DFT results

When hexagonal Pd2Si in P-62m is calculated with BLYP, the a-axis length is 6.600 Å and the unit cell dimension c is 3.655 Å. Experimentally, it has a = 6.496, c = 3.433 Å (Fe2P type).

We ran PBE on Ba2YTaO6 in Fm-3m and found that its a-axis length is 8.511 Å. As measured, it has a = 8.423 Å (powder, X-ray diffraction).

We ran LDA on γ-tungsten oxide (W18O49) and found that its a-axis length is 13.945 Å, its unit cell dimension b is 3.765 Å, its unit cell dimension c is 17.585 Å and its β angle is 110.57 °. In the lab, it shows a = 18.334, b = 3.786, c = 14.044 Å (diffraction structure determination, on the paper's own axes).

We ran HSE06 on orthorhombic CuDy2BaO5 in Pnma and found that its a-axis length is 12.139 Å, its unit cell dimension b is 5.648 Å and its unit cell dimension c is 7.153 Å. Measurements on it find a = 12.206, b = 5.673, c = 7.136 Å (diffraction, on the paper's own axes).